Simulation summary

At the HSE06 hybrid DFT level, PbSnS2 [Amm2] (-0.5% (001) biaxial strain) shows a calculated lowest direct bandgap of 1.302 eV.
According to DD-r2SCANH, LuAgS2 [I41md] has a calculated lowest direct bandgap of 3.471 eV.
At the Hartree-Fock level, In4GaScN6 [Pmm2] shows a calculated lowest direct bandgap of 8.220 eV.
According to B3PW91, Pb2Hg2ZnTe5 [I-4m2] has a calculated lowest direct bandgap of 1.526 eV.
According to DD-r2SCANH, ferroelectric lithium metaniobate (strained +2.25% in shear between [0001] and [11-20]) has a calculated lowest direct bandgap of 5.600 eV. Measurements on unstrained LiNbO3 (R3c) find a smallest direct gap of 4.12 eV (optical absorption).
At the HSE06@PBE level, HgMgSe2 [R3m] shows a calculated lowest direct bandgap of 1.056 eV.
At the HSE06 hybrid DFT level, TiPtPb [F-43m] (in the unit cell of HfPtPb) (remark: doubtful: two programs disagree under PBEsol) shows a calculated lowest direct bandgap of 1.874 eV.
According to HSE06 hybrid DFT, Si2CN4 [Aea2] (-1.5% (010) biaxial strain) has a calculated lowest direct bandgap of 5.824 eV, a strain energy per atom of 3.575 meV/atom and a half-trace of the in-plane stress tensor (compression negative) of -2.908 GPa.
According to LDA+SOC, SiGe [P-6m2] has a calculated lowest direct bandgap of 0.370 eV.
According to HSE06+D3(BJ), C8H20Cl4Se2Sn [P21/c] (at 2 GPa) has a calculated lowest direct bandgap of 3.735 eV.
At the HSE06 hybrid DFT level, Ga2Al3AsSb4 [Cm] shows a calculated lowest direct bandgap of 1.152 eV.
At the optB88-vdW level, BaCa3O12 [C2] shows a calculated lowest direct bandgap of 2.454 eV.